a learned potential, on a structure that it relaxed and DFT didn't run on Sr2MnMoO6 (P2_1/c), partner: GaAs(110) finished: interfacial adhesion work W_adh with GaAs(110) (relaxed and evaluated with an ML potential, without DFT relaxation) = 0.66 J/m2, ratio of work of adhesion to work of cohesion for the interface with GaAs(110) (relaxed and evaluated with a machine-learning interatomic potential, without DFT relaxation) = 0.31, GaAs(110) interface energy from a machine-learned interatomic potential (geometry optimised with that potential, not with DFT) = 1.26 J/m2
r2SCAN run on Mo3Mn (P4/nmm), (110) facet finished: surface energy σ = 2.6 J/m2
r2SCAN+rVV10 run on Ge3Se4 (Pm) finished: magnetic moment = 0.0 Bohr magnetons per atom
r2SCAN run on NbWO4 (I4_1md) finished: volume = 11 A^3/atom
r2SCAN+rVV10 run on P3O7 (Pnma) finished: magnetic moment = 0.0 Bohr magnetons per atom
PBEsol run on BaSe (Pm-3m), compare: structure finished: PBEsol equilibrium volume = 29.93 A^3/atom, PBEsol formation energy = -1.927 eV per atom [lab value: BaSe (Fm-3m): volume 35.94 Å³/atom (diffraction), formation enthalpy -89 kcal/mol (298.15 K)]
HSE06 run on O1-nickel dioxide (P-3m1) finished: theoretical VBM–CBM gap = 2.5 eV
r2SCAN run on TmSc3O6 (I2_12_12_1) finished: crystal density = 5.35 g cm⁻³, energy above the lowest-energy combination of other phases = 14 meV/atom
r2SCAN run on Mg3IrO5 (Pmmm) finished: ΔE_f = -2.0 eV per atom
r2SCAN run on Y2ZnGeO6 (P-1) finished: volume = 13 A^3/atom
r2SCAN+U run on Mn2O2(SO4) (R3m) finished: bulk modulus K = 53 GPa
r2SCAN+rVV10 run on Ta2WO7 (C2/c) finished: ΔE_f = -2.8 eV per atom